Computed values

Crystal & Symmetry & System & Method & Remark & Result & experimental value \\
\hline
ZB GaAs & - & - & PBE+D3(BJ) & - & Poisson's ratio (Hill average) 0.244; Vickers hardness (empirical estimate) 6.325 GPa; longitudinal speed of sound in a polycrystal 4.856 km/s; transverse speed of sound in a polycrystal 2.825 km/s; elastic Debye temperature 328.7 K & Poisson's ratio 0.244 (isotropic average of measured elastic constants), Knoop hardness 750 kgf/mm² (50 g load), longitudinal speed of sound 5150 m/s, or 5.15 km/s, transverse speed of sound 3.35 km/s (300 K), Debye temperature 344 K (cubic) \\
cubic Rb2TaNbO6 & Fm-3m & - & r2SCAN & - & Poisson's ratio (Hill average) 0.225; longitudinal speed of sound in a polycrystal 7.420 km/s; transverse speed of sound in a polycrystal 4.420 km/s; elastic Debye temperature 616.6 K & - \\
cubic Ni2Y & Fd-3m & - & PBE & - & Poisson's ratio (Hill average) 0.322; longitudinal speed of sound in a polycrystal 5.115 km/s; transverse speed of sound in a polycrystal 2.621 km/s; elastic Debye temperature 352.7 K & Ni2Y (F-43m): Debye temperature 295 K (polycrystal, calorimetric, Cp/T against T² below 4 K) \\
cubic Ga4N3P & P-43m & at the lattice parameters of Al4N3P & r2SCAN & - & Poisson's ratio (Hill average) 0.299; longitudinal speed of sound in a polycrystal 7.394 km/s; transverse speed of sound in a polycrystal 3.955 km/s; elastic Debye temperature 565.2 K & - \\
ZnTe & F-43m & - & LDA+U & - & Poisson's ratio (Hill average) 0.296; longitudinal speed of sound in a polycrystal 3.894 km/s; transverse speed of sound in a polycrystal 2.096 km/s; elastic Debye temperature 232.9 K & Poisson's ratio 0.3 (isotropic average of measured elastic constants), longitudinal speed of sound 3.8 km/s (298 K), Debye temperature 219.3 K (calorimetric, extrapolated to 0 K) \\
clausthalite (PbSe) & - & - & PBE & - & Poisson's ratio (Hill average) 0.256; longitudinal speed of sound in a polycrystal 3.246 km/s; transverse speed of sound in a polycrystal 1.858 km/s; elastic Debye temperature 197.8 K & Poisson's ratio 0.291 (isotropic average of measured elastic constants), longitudinal speed of sound 3220 m/s, or 3.22 km/s (NaCl type), transverse speed of sound 1750 m/s (300 K, ultrasonic pulse-echo), Debye temperature 138 K (200 K, calorimetric) \\
KI & Fm-3m & - & SCAN & - & Poisson's ratio (Hill average) 0.280; longitudinal speed of sound in a polycrystal 2.685 km/s; transverse speed of sound in a polycrystal 1.485 km/s; elastic Debye temperature 139.6 K & Poisson's ratio 0.29 (polycrystal, 298 K), longitudinal speed of sound 2.498 km/s (rock salt, single crystal, 300 K, Hill average of single-crystal constants, ultrasonic pulse), transverse speed of sound 1.375 km/s (rock salt, single crystal, 300 K, Hill average of single-crystal constants, ultrasonic pulse), Debye temperature 129 K (from elastic constants, ultrasonic elastic constants at low temperature) \\
spinel MgIn2O4 & Fd-3m & - & PBE & - & Poisson's ratio (Hill average) 0.305; longitudinal speed of sound in a polycrystal 6.054 km/s; transverse speed of sound in a polycrystal 3.204 km/s; elastic Debye temperature 450.7 K & - \\
alpha-Sn & Fd-3m & - & PBE & - & Poisson's ratio (Hill average) 0.261; Vickers hardness (empirical estimate) 3.070 GPa; longitudinal speed of sound in a polycrystal 3.429 km/s; transverse speed of sound in a polycrystal 1.950 km/s; elastic Debye temperature 193.9 K & Debye temperature 210 K (gray); Sn (I41/amd): Poisson's ratio 0.36, Knoop hardness 7.2 kgf/mm² (polycrystal, 50 g load), transverse speed of sound 1670 m/s, or 1.67 km/s (298 K, rolled); Sn (phase not stated): longitudinal speed of sound 3.32 km/s (plate (bulk) velocity) \\
orthorhombic GeTe & - & - & r²SCAN+rVV10 & doubtful & Poisson's ratio (Hill average) 0.085 & GeTe (R3m): Poisson's ratio 0.27 (resonant ultrasound spectroscopy at room temperature) \\
Pd & Fm-3m & - & PBEsol & doubtful & Poisson's ratio (Hill average) 0.382; longitudinal speed of sound in a polycrystal 4.773 km/s & Poisson's ratio 0.39 (296 K, annealed), longitudinal speed of sound 4372 m/s (polycrystal, 293 K) \\
zinc-blende GaSb & F-43m & - & r2SCAN & - & Poisson's ratio (Hill average) 0.247; Vickers hardness (empirical estimate) 4.811 GPa; longitudinal speed of sound in a polycrystal 4.150 km/s; transverse speed of sound in a polycrystal 2.404 km/s; elastic Debye temperature 259.0 K & Poisson's ratio 0.248 (isotropic average of measured elastic constants), Knoop hardness 450 kgf/mm² (25 g load, orientation-dependent), longitudinal speed of sound 4.3 km/s, transverse speed of sound 2.52 km/s, Debye temperature 266 K (referred to 0 K) \\
B3 AlP & - & - & LDA & - & Poisson's ratio (Hill average) 0.265; Vickers hardness (empirical estimate) 7.453 GPa; longitudinal speed of sound in a polycrystal 8.014 km/s; transverse speed of sound in a polycrystal 4.530 km/s; elastic Debye temperature 552.5 K & microindentation hardness 5.5 GPa, Debye temperature 687 K (300 K) \\
cubic double perovskite Cs2InBiBr6 & - & - & r2SCAN & - & Poisson's ratio (Hill average) 0.309; longitudinal speed of sound in a polycrystal 2.444 km/s; transverse speed of sound in a polycrystal 1.286 km/s; elastic Debye temperature 124.0 K & - \\
zinc-blende InP & F-43m & - & PBE & - & Poisson's ratio (Hill average) 0.273; Vickers hardness (empirical estimate) 4.794 GPa; longitudinal speed of sound in a polycrystal 4.745 km/s; transverse speed of sound in a polycrystal 2.652 km/s; elastic Debye temperature 293.7 K & Poisson's ratio 0.36, nanoindentation hardness 5.1 GPa, longitudinal speed of sound 5.13 km/s, transverse speed of sound 3.1 km/s, Debye temperature 321 K (zincblende, 300 K) \\
cubic Cs2AgYI6 & Fm-3m & - & AM05 & - & Poisson's ratio (Hill average) 0.347; longitudinal speed of sound in a polycrystal 2.386 km/s; transverse speed of sound in a polycrystal 1.155 km/s; elastic Debye temperature 110.1 K & - \\
cubic Sr3NBi & Pm-3m & - & PBEsol & - & Poisson's ratio (Hill average) 0.175; longitudinal speed of sound in a polycrystal 4.172 km/s; transverse speed of sound in a polycrystal 2.620 km/s; elastic Debye temperature 283.5 K & - \\
zinc-blende CdTe & F-43m & - & r2SCAN & - & Poisson's ratio (Hill average) 0.343; longitudinal speed of sound in a polycrystal 3.233 km/s; transverse speed of sound in a polycrystal 1.579 km/s; elastic Debye temperature 160.9 K & Poisson's ratio 0.41 (zincblende), longitudinal speed of sound 3.08 km/s, transverse speed of sound 1.7 km/s (zincblende, 300 K), Debye temperature 162 K (cubic, 300 K) \\
rock-salt InN & Fm-3m & at the lattice parameters of ScN & PBE & - & Poisson's ratio (Hill average) 0.293; longitudinal speed of sound in a polycrystal 7.199 km/s; transverse speed of sound in a polycrystal 3.893 km/s; elastic Debye temperature 573.2 K & unstrained InN (P63mc): Debye temperature 660 K (298 K) \\
cubic RuAl & Pm-3m & at the lattice parameters of NiAl & PBEsol & - & Poisson's ratio (Hill average) 0.300; longitudinal speed of sound in a polycrystal 7.963 km/s; transverse speed of sound in a polycrystal 4.257 km/s; elastic Debye temperature 622.1 K & unstrained RuAl (Pm-3m): Poisson's ratio 0.28 (polycrystal, experimental column of Table 8) \\
rock-salt RbF & Fm-3m & - & PBE+D3(BJ) & - & Poisson's ratio (Hill average) 0.280; longitudinal speed of sound in a polycrystal 3.479 km/s; transverse speed of sound in a polycrystal 1.923 km/s; elastic Debye temperature 224.1 K & Poisson's ratio 0.299 (NaCl structure, polycrystal, 298 K, Voigt-Reuss-Hill average of single-crystal constants, from single-crystal elastic constants), longitudinal speed of sound 3.42 km/s (rock salt, polycrystal), transverse speed of sound 1.82 km/s (rock salt, polycrystal), Debye temperature 228 K \\
half-Heusler ScNiSb & - & - & WC & - & Poisson's ratio (Hill average) 0.239; longitudinal speed of sound in a polycrystal 5.579 km/s; transverse speed of sound in a polycrystal 3.267 km/s; elastic Debye temperature 409.1 K & - \\
rock-salt ScAs & Fm-3m & - & PBE & - & Poisson's ratio (Hill average) 0.239; longitudinal speed of sound in a polycrystal 5.731 km/s; transverse speed of sound in a polycrystal 3.356 km/s; elastic Debye temperature 403.6 K & - \\
LaBi & Fm-3m & on the lattice of LaSb & PBE & - & Poisson's ratio (Hill average) 0.289; longitudinal speed of sound in a polycrystal 3.434 km/s; transverse speed of sound in a polycrystal 1.869 km/s; elastic Debye temperature 189.7 K & unstrained LaBi (NaCl type, Fm-3m): Debye temperature 179 K (calorimetric, extrapolated to 0 K) \\
cubic Pt3In & Pm-3m & at the lattice parameters of Pt3Ag & LDA & - & Poisson's ratio (Hill average) 0.357; longitudinal speed of sound in a polycrystal 4.733 km/s; transverse speed of sound in a polycrystal 2.235 km/s; elastic Debye temperature 303.3 K & unstrained Pt3In (Cu3Au type, Pm-3m): Debye temperature 272 K (calorimetric, extrapolated to 0 K) \\
B2 PdCu & Pm-3m & - & r2SCAN & - & Poisson's ratio (Hill average) 0.369 & - \\
cubic AlSb & - & at the lattice parameters of GaSb & rev-vdW-DF2 & - & Poisson's ratio (Hill average) 0.256; longitudinal speed of sound in a polycrystal 4.635 km/s; transverse speed of sound in a polycrystal 2.656 km/s; elastic Debye temperature 282.3 K & unstrained AlSb (F-43m): longitudinal speed of sound 4.85 km/s (298 K), transverse speed of sound 2.84 km/s, Debye temperature 292 K; unstrained AlSb (zincblende, F-43m): Poisson's ratio 0.33 \\
RbAlO2 & Fd-3m & - & LAK & - & Poisson's ratio (Hill average) 0.299; longitudinal speed of sound in a polycrystal 6.722 km/s; transverse speed of sound in a polycrystal 3.601 km/s; elastic Debye temperature 473.0 K & - \\
cubic Ni4TiAl3 & Im-3m & - & PBEsol & - & Poisson's ratio (Hill average) 0.305; longitudinal speed of sound in a polycrystal 6.692 km/s; transverse speed of sound in a polycrystal 3.546 km/s; elastic Debye temperature 513.9 K & - \\
orthorhombic WMo2 & Fmmm & at the lattice parameters of NbMo2 & PBE & - & Poisson's ratio (Hill average) 0.293; longitudinal speed of sound in a polycrystal 5.559 km/s; transverse speed of sound in a polycrystal 3.010 km/s; elastic Debye temperature 393.0 K & - \\
cubic RbCdCl3 & Pm-3m & at the lattice parameters of CsCdCl3 & PW91 & - & Poisson's ratio (Hill average) 0.303; longitudinal speed of sound in a polycrystal 3.624 km/s; transverse speed of sound in a polycrystal 1.928 km/s; elastic Debye temperature 206.1 K & - \\
cubic perovskite PbSnO3 & Pm-3m & - & rVV10 & - & Poisson's ratio (Hill average) 0.269; longitudinal speed of sound in a polycrystal 5.433 km/s; transverse speed of sound in a polycrystal 3.053 km/s; elastic Debye temperature 418.2 K & - \\